Q: What does PBE+D3(BJ) give for ordered WS1.75Se0.25 [P3m1, No. 156] (+1.6% (0001) biaxial strain)?
A: The mean atomic volume is 18.2 Å3/atom.

Q: What does CHGNet 0.3.0 (machine-learned potential) give for ordered Ga0.5Al0.5Sb [R3m, No. 160]?
A: The mean atomic volume is 29.9 Å3/atom.

Q: What does PET-MAD-S 1.6 (machine-learned potential) give for ordered Mg0.625Cd0.375S [P-42m, No. 111]?
A: The mean atomic volume is 23.6 Å3/atom.

Measurements on Hg3Bi2S2Cl8 (C2/m) find a volume of 26.40 Å³/atom (293 K, diffraction).
Task: estimate the PBE+D3(BJ) result for Hg3Bi2S2Cl8 [C2/m, No. 12].
Answer: mean atomic volume 26.7 Å3/atom

Q: What does r2SCAN give for ordered Ba0.5Sr0.5TiO3 [Fm-3m, No. 225] (-0.75% (001) biaxial strain)?
A: The mean atomic volume is 12.3 Å3/atom.

When BaB6 (Pm-3m) is measured, the volume is 11.11 Å³/atom (diffraction).
Q: What does SevenNet-l3i5 (machine-learned potential) give for BaB6 [Pm-3m, No. 221]?
A: The mean atomic volume is 11.2 Å3/atom.

Task: estimate the PET-OMat-S (machine-learned potential) result for Ce2Ru3Pt3B4 [P6/mmm, No. 191].
Answer: mean atomic volume 13.9 Å3/atom

Q: What does PBEsol give for KZnLaH6 [P3m1, No. 156]?
A: The mean atomic volume is 10.8 Å3/atom.

Q: What does PBEsol give for ordered CdS0.25Se0.75 [P3m1, No. 156]?
A: The mean atomic volume is 27.2 Å3/atom.

Task: estimate the SCAN result for Ta4Ge3C [P-43m, No. 215].
Answer: mean atomic volume 20.7 Å3/atom

Task: estimate the PBE result for Zr2PtNiSi4 [Pm, No. 6].
Answer: mean atomic volume 16.4 Å3/atom

As measured, CaSnO3 (Pm-3m) has a volume of 10.97 Å³/atom (diffraction).
Task: estimate the PBEsol result for cubic perovskite CaSnO3.
Answer: mean atomic volume 13.0 Å3/atom